Computed values

Task: estimate the LAK result for CsIBr6 (space group P-1, triclinic) (remark: doubtful: it includes the strain energy of another functional's geometry).
Answer: enthalpy of formation -0.80 eV atom⁻¹

Q: What does LDA give for MgZr4N5 (space group I4/m) (remark: doubtful: it includes the strain energy of another functional's geometry)?
A: The enthalpy of formation is -2.25 eV atom⁻¹.

Q: What does LDA give for anatase-type ZrO2 (space group I41/amd) (remark: doubtful: it includes the strain energy of another functional's geometry)?
A: The enthalpy of formation is -3.76 eV atom⁻¹.
In experiments on ZrO2 (P21/c), the formation enthalpy is -1101 kJ/mol, or -3.802 eV per atom (at 298.15 K).

Task: estimate the WC result for YScN2 (space group C2/m, monoclinic) (remark: doubtful: it includes the strain energy of another functional's geometry).
Answer: enthalpy of formation -2.17 eV atom⁻¹

Task: estimate the MACE-MPA-0 (machine-learned potential) result for NdBiSbO4Br (space group I4/mmm).
Answer: enthalpy of formation -2.11 eV atom⁻¹

Task: estimate the PBEsol result for Mn2Rh3As (space group P-3m1, trigonal).
Answer: enthalpy of formation -0.20 eV atom⁻¹

Task: estimate the rVV10 result for C6H21AlN3P (space group Cc).
Answer: enthalpy of formation -0.14 eV atom⁻¹

Task: estimate the MACE-MPA-0 (machine-learned potential) result for Hf3Ta3In2 (space group I4mm, tetragonal).
Answer: enthalpy of formation -0.06 eV atom⁻¹

Q: What does OFR2 give for ScTiNi2 (space group P4/mmm)?
A: The enthalpy of formation is -0.44 eV atom⁻¹.

Q: What does r2SCAN give for Rb2TlAlCl6 (space group P4/mmm, tetragonal)?
A: The enthalpy of formation is -1.63 eV atom⁻¹.

Task: estimate the LDA result for Co2AuSn (space group P4/mmm).
Answer: enthalpy of formation 0.06 eV atom⁻¹

Q: What does LDA give for LiSc2BiO6 (space group R3, rhombohedral) (R3 configuration, 12% heteroatomic pairs) (remark: doubtful: it includes the strain energy of another functional's geometry)?
A: The enthalpy of formation is -2.63 eV atom⁻¹.